DFT results

DFT (LDA) predicts that UCo2Ge2 in I4/mmm, No. 139 (+2.4% biaxial strain in the (001) plane) has an average DOS within approximately ±0.2 eV of the Fermi level of 1.791 states/eV per atom, a spin polarization near the Fermi level of 55.21 %, a maximum spin magnetic moment on a single atom of 1.062 μB, a ΔE vs. the undeformed cell of 8.465 meV per atom and an average of the two in-plane principal stresses (tension taken as positive) of 4.499 GPa.

EAM (force field) gives CoPt5 in C2/m, No. 12 a Voigt–Reuss–Hill shear modulus of 74.83 GPa, a Hill Young's modulus EH of 206.3 GPa, a ν_VRH of 0.378, a speed of sound (longitudinal, polycrystalline) of 4.375 km/s, a polycrystalline transverse sound velocity of 1.935 km/s and a Debye temperature from elastic wave velocities of 267.7 K.

DFT (r2SCAN) predicts that CrRhPtPd in P4mm, No. 99 has a mean atomic volume of 14.2 Å³ per atom.

hybrid DFT (HSE06) predicts that In2GaS in Cmcm, No. 63 has a mean atomic volume of 22.6 Å³ per atom.

r2SCAN+SOC gives baddeleyite-type TaNO (at 15 GPa) a CBM effective mass of 0.77 m0.

OFR2 gives Ti3Pd2PtGe2Si in Amm2, No. 38 (+2% uniaxial strain along [001]) an average DOS within approximately ±0.2 eV of the Fermi level of 0.499 states/eV per atom.

EAM (force field) gives PdPt2Al in P4/mmm, No. 123 a single-crystal elastic constant C44 of 75.70 GPa, a ν_VRH of 0.382, a speed of sound (longitudinal, polycrystalline) of 4.597 km/s, a polycrystalline transverse sound velocity of 2.008 km/s and a Debye temperature from elastic wave velocities of 274.2 K.

hybrid DFT (HSE06) gives Mg2Pb3S3Se2 in Imm2, No. 44 (+2% biaxial strain in the (001) plane, other dimensions held) a theoretical bandgap energy of 1.29 eV.

PET-OMat-S (machine-learned potential) predicts that γ′-TiCo3 (-1.5% uniaxial strain along [111]) has a mean atomic volume of 11.3 Å³ per atom. Experimentally, unstrained TiCo3 (Pm-3m) has a volume of 11.80 Å³/atom (diffraction).

N12 gives Sr3C in Cmme, No. 67 (at 1.5 GPa) a mean atomic volume of 32.5 Å³ per atom.

DFT (LDA) gives periclase (magnesium oxide) a bulk modulus of 173 GPa. In the lab, it shows a bulk modulus of 162 GPa (halite).

WC predicts that Mn2Co3Ge in P-3m1, No. 164 has an average DOS within approximately ±0.2 eV of the Fermi level of 0.360 states/eV per atom, a spin polarization near the Fermi level of 99.05 % and a maximum spin magnetic moment on a single atom of 2.892 μB.

DFT-PBEsol gives Fe3Pt2Ni5 in P4/mmm (remark: doubtful) a MAE (positive for easy axis) of -0.172 meV per atom and a MCA energy density (+ easy axis, − easy plane) of -2.349 MJ/m³.

DFT (LDA) gives Ti2PBi in P6_3/mmc, No. 194 (on the lattice of Ti2PSb) an average DOS within approximately ±0.2 eV of the Fermi level of 0.376 states/eV per atom.

DFT-PBEsol gives LiMgRh8Zn2Ga4 in I4/mmm a mean atomic volume of 13.3 Å³ per atom.

rev-vdW-DF2 predicts that barium digermanide in P6/mmm, No. 191 has an average DOS within approximately ±0.2 eV of the Fermi level of 0.497 states/eV per atom.

DFT-PBEsol predicts that FeCo4Pd in P6/mmm, No. 191 (remark: doubtful) has a MAE (positive for easy axis) of -0.148 meV per atom.

HISS gives Fe3CoNi12 in P4/mmm a net magnetization of 1.36 Bohr magnetons per atom.

DFT (r2SCAN) gives Au4Ag in I4/m, No. 87 an E_f of -0.05 eV per atom.

hybrid DFT (HSE06) gives ordered HgSn0.5Si0.5As2 in I-42m, No. 121 a theoretical bandgap energy of 0.00 eV.

DFT-PBEsol predicts that Cs2Eu2AsSb in P4mm has a theoretical density of 5.263 g cm⁻³, a ⟨dNN⟩ of 3.298 angstrom, a unit cell dimension a of 5.325 angstrom, a c-axis lattice parameter of 8.527 angstrom and a mean distance between the europium site and the 4 closest atoms of 3.118 angstrom.

HISS gives KRb3Li4Te4 in I4mm (-0.5% biaxial strain in the (001) plane) a CBM effective mass of 0.26 m0.

DFT (r2SCAN) predicts that gamma-germanium nitride (-2.4% biaxial strain in the (110) plane, other dimensions held) has a theoretical Eg^dir of 2.660 eV.

MACE-MPA-0 (machine-learned potential) predicts that MoPF6 in R-3, No. 148 (remark: doubtful: it relaxed to a cell whose proportions differ from the given one's by over 8%) has a mean atomic volume of 16.6 Å³ per atom.